First-principles data

Q: What does PET-OMAD-S (machine-learned potential) give for HfNb3Si4 (Pm)?
A: The bulk modulus is 166 GPa.

Q: What does rigid-ion Morse (force field) give for Sr3Ni2O5 (Immm) (remark: doubtful: it relaxed to a cell whose proportions differ from the given one's by over 8%)?
A: The bulk modulus is 89 GPa.

Q: What does r²SCAN give for L12 YTl3?
A: The bulk modulus is 54 GPa.

Task: estimate the GGA-PBE result for Li3Ge2 (P4/mbm).
Answer: bulk modulus 35 GPa

Measurements on MnH2O2 (P-3m1) find a bulk modulus of 41 GPa (powder, neutron diffraction under pressure).
Task: estimate the rev-vdW-DF2 result for MnH2O2 (P-3m1) (lattice fixed to that of MgH2O2).
Answer: bulk modulus 83 GPa

Task: estimate the SevenNet-l3i5 (machine-learned potential) result for InGaP2 (P-4m2).
Answer: bulk modulus 64 GPa

Task: estimate the PET-OMat-S (machine-learned potential) result for Fe2Pt3Ni3 (Pmm2).
Answer: bulk modulus 144 GPa

Q: What does GGA-PBEsol give for ordered YAl0.5In0.5N2 (R3m)?
A: The bulk modulus is 183 GPa.

When CdTe (zincblende, F-43m) is measured, the bulk modulus is 42 GPa (powder, high-pressure XRD).
Task: estimate the LDA result for wurtzite cadmium telluride (P63mc).
Answer: bulk modulus 46 GPa

Q: What does SevenNet-0 (machine-learned potential) give for MgZn5S6 (R3)?
A: The bulk modulus is 67 GPa.

Q: What does GGA-PBEsol give for Ga2AlSb3 (I-4m2)?
A: The bulk modulus is 53 GPa.

Experiment gives CoFe (Pm-3m) a bulk modulus of 188 GPa (300 K).
Task: estimate the MACE-MPA-0 (machine-learned potential) result for B2 CoFe (Pm-3m).
Answer: bulk modulus 212 GPa

Q: What does r²SCAN+rVV10 give for ScY2AlO6 (P-6m2)?
A: The bulk modulus is 177 GPa.

Task: estimate the PET-MAD-S 1.6 (machine-learned potential) result for LuAlTa2Se8 (Cm).
Answer: bulk modulus 54 GPa

Q: What does SevenNet-l3i5 (machine-learned potential) give for Cu2InGaO4 (P-3m1)?
A: The bulk modulus is 140 GPa.

Task: estimate the optB88-vdW result for Ge2BiSbTe5 (R3m).
Answer: bulk modulus 29 GPa

As measured, Al (Fm-3m) has a bulk modulus of 70 GPa.
Q: What does PET-MAD-S 1.6 (machine-learned potential) give for hcp aluminum?
A: The bulk modulus is 86 GPa.

Task: estimate the GGA-PBEsol result for CSi7 (Pm).
Answer: bulk modulus 105 GPa

Q: What does MACE-MPA-0 (machine-learned potential) give for BaSrZrTiO6 (Pmmm)?
A: The bulk modulus is 157 GPa.

As measured, SiC (F-43m) has a bulk modulus of 221 GPa (zinc-blende (B3, 3C), powder, 300 K, in situ synchrotron XRD).
Task: estimate the LAK result for 3C-SiC (F-43m).
Answer: bulk modulus 220 GPa

Q: What does MACE-MPA-0 (machine-learned potential) give for MnCo5Pd2 (P3m1)?
A: The bulk modulus is 156 GPa.

Q: What does MACE-MPA-0 (machine-learned potential) give for PtNi3Ge2Si2 (Pm)?
A: The bulk modulus is 147 GPa.

Task: estimate the rev-vdW-DF2 result for BiSbSe3 (R3m).
Answer: bulk modulus 37 GPa

Task: estimate the PET-OMat-S (machine-learned potential) result for Ta2NbC3 (P-62c) (lattice fixed to that of Ta2NbN3).
Answer: bulk modulus 321 GPa

Task: estimate the PET-MAD-S 1.6+D3(BJ) (machine-learned potential) result for Ga4TeSeS2 (P3m1).
Answer: bulk modulus 33 GPa

Q: What does SevenNet-0 (machine-learned potential) give for Ge3As4 (P63)?
A: The bulk modulus is 42 GPa.

Task: estimate the GGA-PBEsol result for SrVP2 (I4/mmm).
Answer: bulk modulus 84 GPa

Q: What does GGA-PBE give for L12 Pt3In (Pm-3m)?
A: The bulk modulus is 199 GPa.

Q: What does PET-OMat-S (machine-learned potential) give for Ba3SeTe2 (P3m1) (31% unlike-species pairs, P3m1 ordering)?
A: The bulk modulus is 30 GPa.

Q: What does SevenNet-0+D3(BJ) (machine-learned potential) give for KLaTi2O6 (Amm2)?
A: The bulk modulus is 147 GPa.

Q: What does PET-OMat-S (machine-learned potential) give for Ti2Fe4GeC (R-3m)?
A: The bulk modulus is 215 GPa.

Q: What does GFN1-xTB (tight binding) give for CuPt-ordered GaP0.5As0.5 (R3m)?
A: The bulk modulus is 63 GPa.